cubic zinc telluride (space group #216)
functional: DFT-PBE
remark: doubtful
total (electronic + ionic) dielectric constant: 12.1
measured: static permittivity = 10.1

trigonal Al2InN3 (space group #156), using the GaAl2N3 cell parameters
functional: DFT-r2SCAN
total (electronic + ionic) dielectric constant: 8.3

3C-silicon carbide
functional: DFT-PBE
total (electronic + ionic) dielectric constant: 10.3
measured: static permittivity = 10 (3C)

rhombohedral AgCu3OS (space group #160)
functional: DFT-PBE
remark: doubtful
total (electronic + ionic) dielectric constant: 11.1

YScSi2O7 (space group C2)
functional: DFT-PBEsol
total (electronic + ionic) dielectric constant: 10.2

CuAu-ordered GaP0.5As0.5
functional: DFT-PBEsol
remark: doubtful
total (electronic + ionic) dielectric constant: 14.0

cubic perovskite cesium cadmium fluoride (space group #221), (111)-plane biaxial strain: +3%, cell clamped out of plane
functional: DFT-PBE
total (electronic + ionic) dielectric constant: 12.2

wurtzite aluminum phosphide, under uniaxial strain of +1% in the [1-100] direction
functional: DFT-PBE
total (electronic + ionic) dielectric constant: 10.5
measured: unstrained AlP (F-43m): static permittivity = 9.8 (300 K)